Simulation summary

At the MACE-MPA-0 (machine-learned potential) level, HgZn4SSe4 (space group R3m) ((10-10) in-plane biaxial strain of +0.5%) (remark: without LO-TO splitting) shows a highest phonon wavenumber at q = 0 (without LO–TO splitting) of 292 cm⁻¹. According to DFT-LDA, FrYO2 (space group P63/mmc) has an electron band mass of 0.40 m₀. At the DFT (PBEsol) level, GaAl3As2P2 (space group P3m1) shows a calculated direct gap Eg,dir of 1.396 eV. At the hybrid DFT (HSE06) level, NaInSnF6 (space group P312) ((0001) in-plane biaxial strain of -0.5%) shows a lattice parameter a of 5.819 Å, a lattice parameter c of 5.810 Å, a density of 3.611 g/cm^3, an average nearest-neighbor distance of 2.109 Å, a shortest center-to-vertex distance in the Na coordination polyhedron of 2.323 Å and a longest Na–neighbour distance in the first coordination sphere of 2.323 Å. At the optB86b-vdW level, Ge3Sn3Se2Te4 (space group C2/m) (remark: doubtful: it includes the strain energy of another functional's geometry) shows a formation enthalpy of -0.23 eV per atom. At the hybrid DFT (HSE06) level, Ge5SnS5Te (space group P3m1) (-2.4% biaxial strain in the (0001) plane) (remark: doubtful: the gap is so narrow that the bands may be crossed or inverted) shows a calculated direct gap Eg,dir of 1.237 eV. According to rev-vdW-DF2, Cs3RbPd2Te4 (space group C2) (external pressure of 1 GPa) has an average volume per atom of 36.8 Å^3/atom. At the PET-MAD-S 1.6 (machine-learned potential) level, Ca3AsBr3 (space group Pm-3m) shows an orientation-averaged phonon thermal conductivity at 300 K of 2.726 W/mK and a directionally averaged lattice thermal conductivity at 300 K without isotope scattering of 2.751 W/mK. At the DFT-LDA level, aluminum monoxycarbide (Al2CO) (space group P-4m2) shows a harmonic mean of the directional hole effective masses of 0.702 m₀. According to HISS+SOC, Ba3Bi2 (space group R-3) (using the Sr3Bi2 cell parameters) (remark: doubtful: the gap is so narrow that the bands may be crossed or inverted) has a calculated VBM–CBM gap of 0.10 eV. At the DFT (PBEsol) level, Sr2AuCuAs2 (space group P-6m2) (remark: without LO-TO splitting) shows a highest phonon wavenumber at q = 0 (without LO–TO splitting) of 192 cm⁻¹. At the DFT (r2SCAN) level, Co2FeSi (space group Fm-3m) (+1.5% biaxial strain in the (001) plane) shows a calculated VBM–CBM gap of 0.00 eV. According to DFT (PBEsol), LiLaScCd (space group F-43m) has an elastic stiffness coefficient c44 of 28.66 GPa, a Voigt-Reuss-Hill Poisson ratio ν_VRH of 0.341, a vL (polycrystal) of 3.666 km/s, a vt (polycrystal) of 1.799 km/s and a θD^el of 206.0 K. At the DFT (PBEsol) level, Al4ZnGa (space group P4/mmm) shows a minimum optical phonon frequency ω_min at the Γ point (imaginary modes negative) of 61.44 cm⁻¹, an e-ph resistivity at 300 K (I ∥ ab) of 4.108 μΩ·cm, a ρph(300 K) along c of 5.304 μΩ·cm, an electron-phonon coupling parameter of 0.509 and an electron mean free path (EMFP) at 300 K of 14.56 nm. At the hybrid DFT (HSE06) level, Al4GeAs2Se (space group I-42m) (remark: doubtful: two programs disagree under PBEsol) shows an average volume per atom of 23.4 Å^3/atom. According to GAM, Cu2HgPbS4 (space group I-42m) has an average volume per atom of 24.0 Å^3/atom. At the DFT (PBEsol) level, Mg4MnSe2Te3 (space group Imm2) (remark: not the ground state) shows a largest atomic spin magnetic moment of 4.356 Bohr magnetons. According to DFT (PBEsol), Fe2Co2PtNi (space group P4/mmm) has a formation enthalpy of 0.01 eV per atom. At the PET-OMat-S (machine-learned potential) level, CuAlSnSe4 (space group I-4) shows an average volume per atom of 25.8 Å^3/atom. According to TASK, CsRbAu2Te2Se4 (space group C2) (uniaxial [100] strain of +1%, laterally clamped) has a calculated direct gap Eg,dir of 2.036 eV. According to DFT-LDA, LaNi2P2 (space group I4/mmm) ((001) in-plane biaxial strain of +1%) has a D(E) averaged from about 0.2 eV below to about 0.2 eV above EF of 0.356 states/eV per atom, an elastic strain energy of 2.298 meV atom⁻¹ and an average of the two in-plane principal stresses (tension taken as positive) of 2.522 GPa. According to DFT-LDA, alpha-copper indium diselenide has an average volume per atom of 23.2 Å^3/atom. In experiments on it, the volume is 24.24 Å³/atom (diffraction). At the BEEF-vdW level, TiAs2S6 (space group R3) shows a minimum optical phonon frequency ω_min at the Γ point (imaginary modes negative) of 89.67 cm⁻¹. According to mBEEF, LaSeO3F (space group P-1) has a formation enthalpy of -2.67 eV per atom. According to DD-PBE0, Cd5STe4 (space group I-4) (applied [001]–[110] shear of +2.25%) has a calculated direct gap Eg,dir of 1.214 eV. According to PET-OMAD-S (machine-learned potential), W2RuCu (space group Cmmm) (remark: without LO-TO splitting) has a highest phonon wavenumber at q = 0 (without LO–TO splitting) of 232 cm⁻¹. According to DFT (PBEsol), MgVRu2 (space group P4/mmm) has a minimum optical phonon frequency ω_min at the Γ point (imaginary modes negative) of 62.47 cm⁻¹, an e-ph resistivity at 300 K (I ∥ ab) of 14.63 μΩ·cm, a ρph(300 K) along c of 41.75 μΩ·cm, an electron-phonon coupling parameter of 0.522 and an electron mean free path (EMFP) at 300 K of 6.537 nm. At the sX-LDA level, SnO (space group Pca21) shows a calculated VBM–CBM gap of 1.91 eV. In experiments on SnO (P4/nmm), the band gap is 0.7 eV (indirect, approximate). According to DFT (PBEsol), Pb3SnSe4 (space group R-3m) has a minimum optical phonon frequency ω_min at the Γ point (imaginary modes negative) of 39.97 cm⁻¹. At the RPA@PBEsol level, Ru2CoAl3 (space group P4/mmm) (remark: doubtful: it includes the strain energy of another functional's geometry) shows a formation enthalpy of -0.59 eV per atom. At the WC level, Nb2Pd (space group I4/mcm) (-2.4% biaxial strain in the (001) plane) shows a minimum optical phonon frequency ω_min at the Γ point (imaginary modes negative) of 84.28 cm⁻¹. According to DFT (r2SCAN), Pb3GeS4 (space group Amm2) (using the Pb3SnS4 cell parameters) (remark: without LO-TO splitting) has a highest phonon wavenumber at q = 0 (without LO–TO splitting) of 311 cm⁻¹.